First-principles data

With PW91, we obtain for WMoO6 (P2_1) an atomic volume of 14.4 Å³ per atom.
With r²SCAN, we obtain for HfMo3N4 (P-3m1) (-4.5% biaxial strain in the (0001) plane) a strain along the (0001) plane normal of 2.647 %.
With GGA-PBE, we obtain for LiScF4 (R-3m) a bulk modulus of 64 GPa.
With HSE06@PBE, we obtain for a two-dimensional crystal of PbSe a conduction band minimum below the vacuum level of 3.01 eV.
With AM05, we obtain for CsPbI3 (I4/mcm) (+3.6% uniaxial strain along [100], other dimensions held) a calculated band-gap energy of 1.59 eV.
Calculations on ZrTiN2 (R-3m) (in the unit cell of ZrMoN2) with optB88-vdW yield a density of states N(E) averaged over approximately EF ± 0.2 eV of 0.425 states/eV per atom and an avg. Fermi velocity vF of 6.155 10⁵ m/s.
Calculations on Cu6GaSn (Pmm2) ((001) in-plane biaxial strain of +1.6%) with GGA-PBE (remark: doubtful: the k-mesh, or the interpolation on it, may be too coarse) yield a density of states N(E) averaged over approximately EF ± 0.2 eV of 0.298 states/eV per atom.
Calculations on LiH (Fm-3m) with SevenNet-l3i5 (machine-learned potential) yield an atomic volume of 8.0 Å³ per atom. Measurements on it find a volume of 8.16 Å³/atom (diffraction).
With PET-OMat-S (machine-learned potential), we obtain for TiCo6Ge3Si3 (P-6m2) (remark: without LO-TO splitting) a highest optical phonon frequency at Γ of 464 cm^-1.
With PBE+D3(BJ), we obtain for ZrTiSn2S8 (P2/m) a formation energy per atom of -0.98 eV atom⁻¹.
With GGA-PBEsol, we obtain for SnGeTe2 (Pm) a theoretical density of 6.450 g/cm^3, a mean distance to the closest neighbouring atom of 2.916 Å, a lattice constant a of 7.577 Å, a b lattice parameter of 4.289 Å, a cell length c of 10.61 Å and a ∠(a, c) of the conventional cell of 90.50 °.
Calculations on RuCu (P3m1) with MACE-MPA-0 (machine-learned potential) yield a formation energy per atom of 0.22 eV atom⁻¹.
Calculations on Fe2Co4SbSi (R-3m) with PW91 yield a density of states N(E) averaged over approximately EF ± 0.2 eV of 0.605 states/eV per atom, a spin polarization near EF of -23.95 % and a largest single-site spin moment (m_max) of 2.710 Bohr magnetons.
Calculations on Bi2MnFeO6 (R3) (+1% biaxial strain in the (0001) plane) with GGA-PBEsol yield a net spin moment of 0.70 Bohr magnetons per atom.
Calculations on Mg5Se4Te (I-4m2) with PET-OMat-S (machine-learned potential) yield an atomic volume of 28.4 Å³ per atom.
Calculations on CrO3 (Ama2) ((010) in-plane biaxial strain of -0.8%) with LDA yield a strain energy Es of 0.345 meV/atom and an average in-plane stress (σxx + σyy)/2 (tensile > 0) of -0.544 GPa.